First-principles data

Crystal, Space group, Functional, Remark, Result, measured
Zr, Fm-3m, r²SCAN, -, cell volume per atom 23 Å^3/atom, Zr (Im-3m): volume = 23.72 Å³/atom (diffraction)
Na2InTi(PO4)3, Cc, r²SCAN, -, formation enthalpy -2.5 eV per atom, -
PbAuO2, P-1, r²SCAN, -, "r2SCAN-BTE phonon thermal conductivity at 300 K, maximised over all directions 3.72 W/(m K)", -
Sc3Se, "Cmcm, orthorhombic", r²SCAN, the magnetic order is undecided, maximum local magnetic moment 0.22 μB; spontaneous magnetization 0.00 T; abs((N_↑ − N_↓)/(N_↑ + N_↓)) at EF 0.00 %; magnetic energy difference ΔE = E_other − EFM (lowest-energy other order) -1 meV per magnetic atom, -